Compound & Space group & System & Method & Remark & Result & expt. \\
\hline
Hf$_2$ZrCN$_2$ & P3m1, No. 156 & uniaxial strain ∥ [11$\bar{2}$0]: +1.5% & DFT (r2SCAN) & - & average transverse strain -0.330 % & - \\
W$_5$Ag & Cmmm, No. 65 & - & BEEF-vdW & - & density of states within about 0.2 eV of the Fermi energy 0.888 states/eV per atom & - \\
2H-carborundum & - & uniaxial strain ∥ [1$\bar{1}$00]: -1.6% & DFT (r2SCAN) & - & length of lattice vector a 3.040 Å; lattice parameter c 5.052 Å; density 3.261 g/cm^3; mean nearest-neighbor separation 1.866 Å; shortest C–X distance (X in the first shell) 1.866 Å; longest C–X distance (X = first-shell neighbor) 1.895 Å & unstrained SiC (2H wurtzite, P63mc): density = 3.2 g/cm³ (single crystal, X-ray density, X-ray diffraction); unstrained SiC (α, wurtzite, P63mc): a = 3.081, c = 5.039 Å \\
HgSb$_2$Se$_2$Cl$_2$ & C2/m, No. 12 & (001) in-plane biaxial strain of +2.4% & optB88-vdW & - & computed band-gap energy 0.28 eV & - \\
B2 CoGa & - & - & LAK & - & formation energy from the elements -0.03 eV/atom & formation enthalpy = -71 kJ/mol (B2) \\
Cu4HgO5 & I4/m & - & MACE-MPA-0 (machine-learned potential) & - & formation energy from the elements -0.44 eV/atom & - \\
TiNbSi$_4$ & P$\bar{1}$, No. 2 & - & hybrid DFT (HSE06) & - & longitudinal sound velocity v$_l$ (polycrystalline) 7.811 km/s; polycrystalline shear wave velocity 4.642 km/s; Debye temperature (elastic) 629.1 K & - \\
BaNi$_2$P$_2$ & I4/mmm, No. 139 & (001) in-plane biaxial strain of +3.6% & vdW-DF3-opt1 & - & density of states within about 0.2 eV of the Fermi energy 0.701 states/eV per atom; energy relative to the unstrained structure 15.13 meV atom⁻¹; average of the two in-plane principal stresses (tension taken as positive) 3.938 GPa & - \\
NbNi2Ga & P4/mmm & - & LDA (VWN) & - & density of states within about 0.2 eV of the Fermi energy 0.680 states/eV per atom; average Fermi velocity 4.589 10⁵ m/s & - \\
Y$_2$Pt$_3$PdZn$_2$ & P3m1, No. 156 & - & rev-vdW-DF2 & - & density of states within about 0.2 eV of the Fermi energy 0.391 states/eV per atom & - \\
Ba$_2$SrNa & P4mm, No. 99 & - & DFT (PBEsol) & doubtful & resistivity ρ at 300 K 79.7 μΩ·cm & - \\
ordered Mg$_{0.4}$Cd$_{0.4}$Hg$_{0.2}$Te & R3m, No. 160 & (0001) in-plane biaxial strain of -3.6% & hybrid DFT (HSE06) & without LO-TO splitting & highest-frequency Γ mode without LO–TO splitting 289 cm-1 & - \\
WRuAg$_2$ & Ama2, No. 40 & - & DFT (PBEsol) & - & formation energy from the elements 0.52 eV/atom & - \\
MgSnBi2 & I-42d & - & DFT (PBEsol) & - & bulk modulus 34 GPa & - \\
HfRuIrGa & F$\bar{4}$3m, No. 216 & - & PBEsol+DMFT & - & largest lasting magnetic moment of any d shell in the paramagnetic regime 0.046 μB; largest unscreened (instantaneous) d-shell local moment 1.426 μB; quasiparticle mass enhancement 1.085 & - \\
Pb3Sn2S3Se2 & R3m & - & hybrid DFT (HSE06) & doubtful: the cells may differ in a second way, such as a distortion that only some of them made, so their differences needn't come from the stated change & computed direct gap E$_g$,dir 0.334 eV & - \\
Cu$_2$TiS$_3$ & C2/m, No. 12 & - & DFT (r2SCAN) & without LO-TO splitting & highest-frequency Γ mode without LO–TO splitting 388 cm-1 & - \\
Sc$_2$TiRu$_3$Si$_3$ & Amm2, No. 38 & - & PET-MAD-S 1.6 (machine-learned potential) & - & formation energy from the elements -0.96 eV/atom & - \\
ZnSiPAs & Cc, No. 9 & - & MVS & - & computed band-gap energy 1.70 eV & - \\
Sn4GeS5 & I4 & - & DFT (LDA) & doubtful: it includes the strain energy of another functional's geometry & formation energy from the elements -0.47 eV/atom & - \\
Pt2AgCu3 & P4/mmm & - & vdW-DF2 & doubtful: it includes the strain energy of another functional's geometry & formation energy from the elements 0.04 eV/atom & - \\
PbHg$_3$Se$_2$Te$_2$ & Cm, No. 8 & - & DFT (PBEsol) & - & density 8.020 g/cm^3; mean nearest-neighbor separation 2.707 Å; length of lattice vector a 16.55 Å; b lattice parameter 4.416 Å; lattice parameter c 7.866 Å; lattice angle β of the conventional cell 118.3 degrees & - \\
NaPS & P2$_1$/m, No. 11 & - & SCAN & - & average volume per atom 22.1 A^3/atom & - \\
TaZnRhAl & F$\bar{4}$3m, No. 216 & - & r²SCAN+SOC & - & formation energy from the elements -0.37 eV/atom & - \\
antiferrodistortive strontium titanium oxide & - & uniaxial [100] strain of +2%, laterally clamped & DFT (LDA) & - & computed band-gap energy 1.75 eV & SrTiO3 (perovskite, I4/mcm): band gap = 3.25 eV (single crystal, 8 K, time-gated photoluminescence) \\
KCuSe & P$\bar{6}$m2, No. 187 & - & hybrid DFT (HSE06) & - & length of lattice vector a 4.188 Å; lattice parameter c 4.881 Å; density 4.068 g/cm^3; mean nearest-neighbor separation 2.757 Å & - \\
NiFe & C2/m, No. 12 & - & DFT (LDA) & - & density of states within about 0.4 eV of the Fermi energy 1.016 states/eV per atom; electron spin polarization in an energy window around E$_F$ -10.04 %; largest single-site spin moment (m$_{max}$) 2.385 μB & Fe0.5Ni0.5 (alloy, Fm-3m): ordered moment = 2.54 μB (single crystal, for Fe, 300 K, disordered, neutron scattering) \\
ZrTiAs & I4/mmm, No. 139 & pressure: 15 GPa & AM05 & - & density of states within about 0.2 eV of the Fermi energy 0.521 states/eV per atom & - \\
Mg3Hf3NiPd5 & Cmm2 & at 16 GPa & DFT (r2SCAN) & - & density 10.96 g/cm^3; mean nearest-neighbor separation 2.630 Å; shortest Mg–X distance (X in the first shell) 2.619 Å; ΔV/V -11.19 % & - \\
Ag2ZnI4 & I-4 & - & DFT (PBEsol) & - & harmonic mean of the directional hole effective masses 0.486 m0; G$_{VRH}$ 7.80 GPa; Hill Young's modulus E$_H$ 20.41 GPa; elastic constant C$_{11}$ 25.83 GPa; elastic constant C$_{12}$ 17.54 GPa & - \\
Ti$_2$Zr$_4$B$_3$C & C2, No. 5 & - & DFT (r2SCAN) & - & density of states within about 0.2 eV of the Fermi energy 0.502 states/eV per atom & - \\
WAlB$_4$ & P6/mmm, No. 191 & - & HSE12s & - & minimum optical phonon frequency ω$_{min}$ at the Γ point (imaginary modes negative) 123.0 cm-1 & - \\